First-principles data

PBEsol run on ordered Hf0.5Zr0.5B2(11-20) surface [P6/mmm], 7.9-Å-thick slab finished: E_vac − EF = 4.19 eV
r2SCAN+SOC run on WRh3 [P63/mmc], Re on the W site, x_Re = 16.7% finished: N(E) within ~0.4 eV of EF = 0.750 states/eV per atom
r2SCAN+rVV10 run on NiRhF6 [P312], neutral F vacancy, supercell size: 24 atoms, reference: pure elements (remark: doubtful: it includes the strain energy of another functional's geometry) finished: formation energy = 3.45 eV
rMS-RPBEl run on Sc2RhZn [P4/mmm], (110) surface, 9.1 Å film (remark: doubtful: it includes the strain energy of another functional's geometry) finished: surface energy per unit area = 1.36 J/m^2
HSE06 run on PdAl [P213], Ni on the Pd site, 1 out of 16 finished: N(E) within ~0.4 eV of EF = 0.233 states/eV per atom
HISS run on Pb6Te3SeS2 [Pmmm] (remark: doubtful: the cell and its end members may not have kept one structure) finished: ΔE_mix vs. Pmmm Pb2TeSe and Pmmm Pb2TeS = 7.59 meV per atom
r2SCAN+SOC run on yttrium hypocarbide (Y2C) [Fd-3m] finished: average volume per atom = 23.1 Å3/atom [lab value: Y2C (R-3m): volume = 22.71 Å³/atom (diffraction)]
r2SCAN-L run on molybdenum monoboride (MoB) [C2/c], Mg on the Mo site, 1 out of 14 finished: N(E) within ~0.4 eV of EF = 0.422 states/eV per atom